## NaMgAs (space group No. 129), under uniaxial strain of +1.5% in the [001] direction, other dimensions fixed
HSE06@PBE results
calculated band gap: 1.55 eV

## Ag2Co3F8 (space group No. 166)
rev-vdW-DF2 results
calculated band gap: 0.35 eV

## La2Lu2N3F3 (space group No. 6), under biaxial strain of -1% in the (001) plane
GGA-PBEsol results
calculated band gap: 1.17 eV

## 2H-SiGe
GW (G₀W₀@LDA) results
calculated band gap: 0.82 eV
measured: Si0.5Ge0.5 (alloy, amorphous): optical gap = 1.45 eV (film, hydrogenated a-Si,Ge:H, about 50 at.% Ge, glow discharge, Tauc plot)

## half-Heusler TiPtGe (space group F-43m), -0.8% biaxial strain in the (001) plane
GW (G₀W₀@PBEsol) results
calculated band gap: 1.23 eV

## CdHgS2 (space group No. 156)
HSE06@PBE results
calculated band gap: 1.16 eV

## Cs2AgYBr6 (space group P4/mmm)
r²SCAN results
calculated band gap: 0.46 eV

## Ge3BrI5 (space group P3m1)
HSE06@PBE results
calculated band gap: 2.36 eV

## Ta2O5 (space group Cmmm)
r2SCANh results
calculated band gap: 3.37 eV
measured: Ta2O5 (phase not stated): band gap = 4.2 eV (300 K)

## 2H-gallium monophosphide, with the lattice vectors of AlP
GGA-PBE results
calculated band gap: 1.31 eV
measured: GaP (wurtzite, P63mc): band gap = 2.13 eV (nanostructure, 4 K)

## HfZrTi2O8 (space group No. 6), -0.75% axial strain in the [010] direction
GGA-PBEsol results
calculated band gap: 2.88 eV

## H2O (dihydrogen monoxide) (space group No. 102)
LAK results
calculated band gap: 6.34 eV
measured: H2O (ice, P63/mmc): optical gap = 7.4 eV (ultraviolet absorption edge)